First-principles data

| compound | space group | case | measured | functional | remark | result |
|---|---|---|---|---|---|---|
| Tl2SiS3 | No. 2 | - | - | optB86b-vdW | - | average volume per atom 26.1 A^3/atom |
| Cu16Zn7BeGe8S32 | P-42m | (212) surface | - | r2SCAN | may be polar | surface energy γ 0.60 J m-2 |
| AlCu2Sc | No. 225 | (221) slab | - | r2SCAN | - | surface energy γ 1.67 J m-2 |
| InNi2Tb | No. 51 | - | - | r2SCAN | - | root mean square Fermi velocity 4.29 10⁵ m/s; ħω_p,a 4.10 eV; plasma frequency ω_p along b 4.29 eV; ω_p,c 3.53 eV |
| SnBeAsP | No. 9 | - | - | r2SCAN | - | theoretical energy band gap 1.01 eV |
| Fe5GeB2 | I4/mcm | - | - | r2SCAN | - | crystallographic density D_x 7.56 g/cm3; energy above the lowest-energy combination of other phases 37 meV atom⁻¹; cohesion energy 5.10 eV per atom; N(E_F) 0.47 per eV per atom |
| Sn2Ca3O7 | No. 36 | (100) slab | - | r2SCAN+rVV10 | - | electron affinity at the semilocal level 1.66 eV; VBM depth below vacuum (semi-local functional) 5.20 eV |
| Ga2Sr3N4 | No. 15 | - | - | an estimate of Ce³⁺'s light (PBEsol ΔSCF and a learned potential's force constants, scaled to measurement) | - | estimated Ce³⁺ 5d→4f emission energy 2.01 eV |
| ZnErCsTe3 | No. 63 | - | volume 35.01 Å³/atom (153 K, diffraction) | r2SCAN+rVV10 | - | average volume per atom 35.2 A^3/atom |
| HfSc4N4 | No. 87 | - | - | PBEsol | - | average volume per atom 12.5 A^3/atom |
| perovskite CrDyO3 | - | - | volume 11.01 Å³/atom (diffraction) | r2SCAN+rVV10 | - | average volume per atom 10.8 A^3/atom |
| NbGaSi | Fdd2 | (010) surface | - | r2SCAN | - | surface energy γ 1.93 J m-2 |